First-principles data

crystal & space group & functional & result & lab value \\
\hline
Sr$_3$Ga$_3$N$_5$ & P$\bar{1}$ & HSE & calculated E$_g$^dir 2.56 eV & - \\
TiSn$_2$O$_6$ & Cmmm & HSE & calculated E$_g$^dir 3.33 eV & - \\
AgC$_4$N$_3$ & Ima2 & HSE06+D3 & calculated E$_g$^dir 4.89 eV; calculated band gap including spin-orbit coupling 4.83 eV; density 2.66 g/cc; formation energy with respect to competing phases 572 meV per atom & - \\
GeKS4Y & No. 4 & HSE & calculated E$_g$^dir 3.56 eV & band gap 3.15 eV \\
Na$_3$WN$_3$ & Cc & HSE & calculated E$_g$^dir 2.85 eV; calculated band gap including spin-orbit coupling 2.83 eV; density 4.57 g/cc; formation energy with respect to competing phases -59 meV per atom & - \\
grossite CaAl$_4$O$_7$ & - & HSE & calculated E$_g$^dir 5.83 eV & - \\
Zn$_3$SeS$_2$ & Cmc2$_1$ & HSE & calculated E$_g$^dir 3.15 eV; calculated band gap including spin-orbit coupling 3.08 eV & - \\
Ga$_2$SiTe & I$\bar{4}$2d & HSE & calculated E$_g$^dir 1.56 eV; calculated band gap including spin-orbit coupling 1.29 eV & - \\
MgInI$_3$ & Cmcm & HSE & calculated E$_g$^dir 3.49 eV; calculated band gap including spin-orbit coupling 3.00 eV & - \\
HgGaSbTe & R3m & r²SCANh & calculated E$_g$^dir 0.27 eV; density 6.83 g/cc; formation energy with respect to competing phases 9 meV per atom & - \\
Sn5W8O22 & P63/m & HSE & calculated E$_g$^dir 2.40 eV & - \\
scheelite-type LuVO$_4$ & - & HSE & calculated E$_g$^dir 4.17 eV; calculated band gap including spin-orbit coupling 4.17 eV & LuVO4 (I41/amd): band gap 3.79 eV (normal-incidence reflectance maximum), optical gap 3.76 eV (at an unstated temperature, by optical absorption, on a single crystal) \\
BaNiF$_4$ & Cmc2$_1$ & r²SCAN+U & calculated E$_g$^dir 5.00 eV; calculated band gap including spin-orbit coupling 4.95 eV & - \\
K$_2$BaNb$_2$O$_7$ & I4/mmm & HSE & calculated E$_g$^dir 3.24 eV & - \\
AgZnGaS$_3$ & Cm & r²SCAN+rVV10 & calculated E$_g$^dir 1.33 eV & - \\
Ga$_4$TeSe$_3$ & Cm & HSE & calculated E$_g$^dir 1.76 eV; calculated band gap including spin-orbit coupling 1.70 eV & - \\